Computed values

When Rb2SnAs2 in Ibam is calculated with SCAN (remark: doubtful: it includes the strain energy of another functional's geometry), the formation energy per atom is -0.51 eV/atom.
In the lab, unstrained SiC (cubic, F-43m) shows a band gap of 2.42 eV. We ran DFT-HSE06 on 3C-SiC in F-43m (+3.6% uniaxial strain along [110], other dimensions held) and found that its theoretical energy band gap is 2.25 eV.
Experiment gives LiCl (Fm-3m) a band gap of 9.4 eV (NaCl structure). When rock-salt LiCl in Fm-3m, cubic is calculated with DFT-PBE, the theoretical E_g^dir is 6.455 eV.
When PbHfO3 in I4/m, tetragonal (+1% biaxial strain in the (001) plane) is calculated with DFT-PBEsol, the harmonic mean of the directional hole effective masses is 1.125 m₀, the E_strain is 0.271 meV/atom and the average in-plane normal stress (+ tensile, − compressive) is 0.555 GPa.
When ZrN in P6_3/mmc, hexagonal (-3% biaxial strain in the (0001) plane) is calculated with PET-OMAD-S (machine-learned potential), the lowest zone-center optical phonon frequency (negative if imaginary) is 184.8 cm⁻¹.
When ordered Ga0.5Al0.5Sb in Cm, monoclinic (+1.6% uniaxial strain along [001]) is calculated with DFT (LDA) (remark: doubtful: the gap is so narrow that the bands may be inverted), the harmonic mean of the directional hole effective masses is 0.113 m₀.
We ran MACE-MPA-0 (machine-learned potential) on Lu4IrAuAg2 in R-3m, rhombohedral (-1.2% uniaxial strain along [0001]) and found that its V/N is 21.2 Å³/atom.
When Mo3CrN4 in P2/m, monoclinic (+3% biaxial strain in the (001) plane) is calculated with DFT-PBE (remark: doubtful), the V/N is 10.1 Å³/atom.
When InGa4YN6 in P3m1, trigonal (-1% biaxial strain in the (0001) plane) is calculated with DFT-PBEsol, the conduction-band effective mass is 0.15 m₀.
When Hg2Ca2AsSb in P4mm, tetragonal is calculated with PET-OMat-S (machine-learned potential), the c44 is 5.98 GPa, the VRH Poisson's ratio is 0.313, the longitudinal wave speed c_L in a polycrystal is 2.742 km/s, the v_t (polycrystal) is 1.430 km/s and the elastic-constant Debye temperature T_D is 150.9 K.
When SrPbTi2O6 in P4/mmm (+1% biaxial strain in the (001) plane) is calculated with DFT (LDA), the E_strain is 2.656 meV/atom and the average in-plane normal stress (+ tensile, − compressive) is 3.893 GPa.
We ran DFT-PBE on LaNiLi in P-62m, hexagonal and found that its DOS near E_F (about ±0.2 eV) is 0.627 states/eV per atom.
In experiments on PVO4 (Cmcm), the volume is 10.65 Å³/atom (diffraction). When CrVO4-type PVO4 in Cmcm (spins alternating (001) planes) is calculated with DFT-PBE, the V/N is 11.1 Å³/atom.
We ran DFT-PBE on Hf2Ta5C7 in I4/mmm and found that its formation energy per atom is -0.76 eV/atom.
We ran MACE-MPA-0 (machine-learned potential) on BaSrZr2O6 in Pmm2, orthorhombic and found that its V/N is 15.1 Å³/atom.
We ran WC on GaSbO4 in P3_121, trigonal (remark: doubtful: it includes the strain energy of another functional's geometry) and found that its formation energy per atom is -1.22 eV/atom.
We ran DFT-PBE on NaCs3H4 in Pmmm and found that its formation energy per atom is -0.09 eV/atom.
We ran DFT-PBEsol on Mg3Zn4O7 in R3m (R3m order with 29% unlike pairs) and found that its V/N is 11.9 Å³/atom.
We ran DFT-PBEsol on Ga3PAsBi in Imm2 (on the lattice of In3PAsBi) and found that its mean nearest-neighbour (NN) spacing is 2.659 Å and its ⟨d_NN⟩ (Ga site, 4-fold coordination) is 2.700 Å.
When TaVN2 in P-6m2, hexagonal (-1.2% biaxial strain in the (10-10) plane) is calculated with PET-MAD-S 1.6 (machine-learned potential), the V/N is 9.6 Å³/atom.
When MoRe in P3m1, trigonal is calculated with TPSS (remark: doubtful: it includes the strain energy of another functional's geometry), the formation energy per atom is 0.22 eV/atom.
When inverse spinel Mg2SnO4 in Imma, orthorhombic is calculated with DFT-r2SCAN, the V/N is 11.5 Å³/atom.
We ran DFT-PBEsol on BeS2 in Cccm, orthorhombic (remark: doubtful) and found that its static k value is 8.6.
When an atomically thin sheet of GeBiSbTe4 (+4% uniaxial strain in its plane, at right angles to a shortest lattice vector, other dimensions held) is calculated with DFT-PBE, the conduction-band effective mass is 0.13 m₀.